Simulation summary

C16H4Br4N4 (P-1), (100) biaxial strain, ε∥ = +3.6%, ε⊥ = 0; vdW-DF2; electron effective mass m*: 3.46 m_e
La3Co2O7 (Cmcm); PBE+U; computed k-mesh bandgap (can be wider than the actual bandgap, values under 0.1 eV given as 0): 0.00 eV
Y5LiIn4 (P4/mmm), at 1 GPa; CHGNet 0.3.0 (machine-learned potential) (remark: doubtful: it relaxed to a cell whose proportions differ from the given one's by over 8%); volume per atom: 26.0 Å³/atom
TiSiO4 (titanium orthosilicate) (F-43m); HSE06; volume per atom: 20.3 Å³/atom
In3Ga2AsSb4 (Imm2); PBEsol; volume per atom: 30.9 Å³/atom
BiTe (bismuth monotelluride) (Fm-3m); r2SCAN; lattice constant a: 6.471 Å; mass density: 8.252 g cm⁻³; average distance from each atom to its closest neighbor: 3.235 Å; min. NN distance for Bi: 3.235 Å; vs experimental value: a = 6.47 Å (halite, 298 K); BiTe (tsumoite, P-3m1): density = 8.16 g/cm³ (measured specific gravity)
PuGa3 (Pm-3m); HSE03; computed band gap: 0.00 eV; vs experimental value: PuGa3 (hexagonal, Ni3Sn type, P63/mmc): band gap = 0 eV (a metal, no gap)
Ba3Ni4Ge16 (I4/mmm); PBE; max. atomic spin moment ms: 0.000 μ_B
TlRbLi2TeSe (Pm), (001) plane strained biaxially by +3%; mTASK; computed minimum direct band gap: 2.976 eV
HfSTe (P2/m); rev-vdW-DF2; computed band gap: 0.00 eV
BaZnPb6 (P4/mmm), keeping the BaZnIn6 lattice; r2SCAN (remark: doubtful); N(E) within ~0.2 eV of EF: 0.388 states/eV per atom
chalcopyrite cadmium germanium diarsenide, at a pressure of 0.5 GPa; GW (G₀W₀@HSE06); computed band gap: 0.68 eV; vs experimental value: CdGeAs2 (I-42d) at ambient pressure: band gap = 0.53 eV